DFT results

Within HSEsol, KIn4 in I4/mmm is found to have an atomic volume of 29 Å3/atom.

Ga3AlAs2Sb2 in Pmm2 (+0.8% biaxial strain in the (100) plane) was studied in DFT-LDA, where its strain energy equals 1.254 meV/atom and its mean in-plane stress σ∥ (positive = tensile) equals 1.010 GPa.

Within HSE06 hybrid DFT, LaZr2CoIr in Cmcm is found to have a calculated VBM–CBM gap of 0.0 eV.

Within rVV10, Bi4Sb2S3 in P-3m1 is found to have an atomic volume of 30 Å3/atom.

Within r2SCAN+D3(BJ), BeCdSn2P4 in I-4 is found to have a formation energy per atom of -0.2 eV atom⁻¹.

Within vdW-DF-cx, AlB2AsPSb in Cm (remark: doubtful: the gap is so narrow that the bands may be inverted) is found to have a directionally averaged hole effective mass (harmonic mean) of 0.274 m₀.

CdSnZn2Te4 in I-4 was studied in DFT-LDA, where its calculated VBM–CBM gap equals 0.2 eV.

Within DFT-LDA, HfPtGe2 in P4/nmm (remark: without LO-TO splitting) is found to have a highest-frequency Γ mode without LO–TO splitting of 220 cm^-1.

Within r2SCAN meta-GGA, Pb3Hg2SeTe4 in R-3m is found to have a formation energy per atom of -0.3 eV atom⁻¹.

Within GGA-PBEsol, RbKS5 in Cm is found to have an atomic volume of 30 Å3/atom.

Within r2SCAN meta-GGA, Sc6AlGaSi4 in C2/m (+1.6% biaxial strain in the (001) plane) is found to have an a of 5.688 Å, a lattice constant b of 14.55 Å, a c-axis length of 5.576 Å, a crystallographic density Dx of 3.448 g cm⁻³, a mean distance to the closest neighbouring atom of 2.763 Å and a shortest Al–neighbor distance in the first coordination shell of 2.724 Å.

MgNbGa2 in P4/mmm was studied in LAK, where its near-Fermi-level density of states (DOS, window half-width ≈ 0.2 eV) equals 0.438 states/eV per atom and its ⟨vF⟩ equals 6.117 10⁵ m/s.

Within TASK, AcZn2PN4 in I-42m (+1.5% biaxial strain in the (100) plane) is found to have a calculated lowest direct bandgap of 2.799 eV.

Within AM05, InB3N4 in Cm is found to have an effective mass of electrons of 0.36 m₀.

Within r2SCAN+D3(BJ)-ATM, Ba2ZnO3 in Pnma is found to have an effective mass of electrons of 0.36 m₀.

Within HSE06+D3(BJ), ordered In0.25Al0.75Se in P6_3mc is found to have an atomic volume of 25 Å3/atom.

Within r2SCAN meta-GGA, CaPdIn5 in P4/mmm is found to have a ρ(300 K) of 13 uOhm cm.

Cs4H4TeS3 in Cm was studied in DFT-LDA (remark: doubtful), where its directionally averaged hole effective mass (harmonic mean) equals 4.022 m₀.

scheelite SrWO4 was studied in GGA-PBEsol, where its atomic volume equals 14 Å3/atom.

Within r2SCAN meta-GGA, Pb2CdSn2S5 in R-3m (-0.75% biaxial strain in the (0001) plane) is found to have an a of 4.083 Å, a c-axis length of 50.57 Å, a crystallographic density Dx of 6.309 g cm⁻³, a mean distance to the closest neighbouring atom of 2.877 Å, a shortest Sn–neighbor distance in the first coordination shell of 2.891 Å and a distance from tin to the furthest atom in its first coordination sphere of 2.906 Å.

Within HSE06 hybrid DFT, LiAlI4 in I-4 (-1.5% biaxial strain in the (100) plane) is found to have a calculated VBM–CBM gap of 4.8 eV.

Within GGA-PBEsol, Pt2Te in P6_3/mmc is found to have an atomic volume of 19 Å3/atom.

PtLiZn in I4mm (on the lattice of PtAuZn) was studied in GGA-PBEsol, where its basal-plane resistivity scaling figure of merit (ρ0λ) equals 10.92 10⁻¹⁶ Ω m² and its out-of-plane (c-axis) ρλ product equals 17.10 10⁻¹⁶ Ω m².

MnFeCoSn in Pmmm (on the lattice of MnCoRuSn) was studied in PBEsol+SOC, where its net magnetization equals 1.3 μ_B/atom. In experiments on unstrained MnFeCoSn (alloy, F-43m), the saturation moment per atom is 1.01 μB (SQUID magnetometry).